With r2SCAN, we obtain for Heusler SnCuRh2 (space group Fm-3m) a net magnetic moment of 0.00 μB per atom.

Calculations on Bi4ZnO9 (space group P2/c) with r2SCAN yield an electronic permittivity by r2SCAN of 6.11.

Calculations on a (132)-oriented CuRbBr2 surface (space group Cmcm) with r2SCAN+rVV10 yield a surface energy of 0.23 J/m².

Calculations on CaGe4O9 (space group C2) with Boltzmann equation in r2SCAN yield a share of the lattice thermal conductivity that is tunnelling between modes at 300 K by the Boltzmann equation in r2SCAN of 9.00 %, a ratio of the best direction's lattice thermal conductivity to the worst's at 300 K by the Boltzmann equation in r2SCAN of 2.48, a lattice thermal conductivity in its worst direction at 300 K by the Boltzmann equation in r2SCAN of 3.13 W/(m K), a mean width of the phonons, as a share of their frequency, at 300 K by the Boltzmann equation in r2SCAN of 1.90 % and a mean lattice thermal conductivity in r2SCAN at 300 K of 4.76 W/(m K).

Calculations on LiGeNbO5 (space group Pnma) with r2SCAN+rVV10 yield a volume of 12.1 Å³ per atom. Measurements on it find a volume of 12.18 Å³/atom (diffraction).

With r2SCAN, we obtain for La4Au3Ge (space group Pmm2) a density of 9.09 g/cm³, an energy above competing phases of 32 meV/atom, a cohesive energy of 4.62 eV/atom and a states at Fermi level of 0.77 per eV per atom.

Calculations on double perovskite WNiCa2O6 with r2SCAN+U, at 300 K with vibrations yield a volume at 300 K with vibrations by r2SCAN+U of 11.63 Å³ per atom. As measured, it has a volume of 11.50 Å³/atom (diffraction).

Calculations on orthorhombic CoLa2O4 (space group Cmce) with r2SCAN+U yield a net magnetic moment of 0.00 μB per atom.

With r2SCANh, we obtain for InSbTe3 (space group R3m) a formation energy of -0.27 eV per atom.

Calculations on Zn3Sr4Si5 (space group P63/mmc) (spin-orbit: if heavy) with r2SCAN yield a phonon-limited resistivity at 300 K along the best direction in r2SCAN, with any correction for spin-orbit coupling of 77.00 μΩ cm, a ratio of the highest to the lowest resistivity by direction in r2SCAN, with any correction for spin-orbit coupling of 1.76, a phonon-limited resistivity at 77 K by Ziman's formula in r2SCAN, with any correction for spin-orbit coupling of 13.70 μΩ cm, a rise of the phonon-limited resistivity with temperature at 300 K of 0.369 % per K, a Drude lifetime of the electrons at 300 K in r2SCAN, with any correction for spin-orbit coupling of 15.6 fs and a plasma energy in r2SCAN, with any correction for spin-orbit coupling of 1.87 eV.

Calculations on the (103) surface of Al2SbAs (space group I-42d) with r2SCAN+rVV10 yield a surface energy of 1.01 J/m².

With r2SCAN, we obtain for Ni4Si (space group I4/m) a shear modulus of 70 GPa and a Young's modulus of 191 GPa.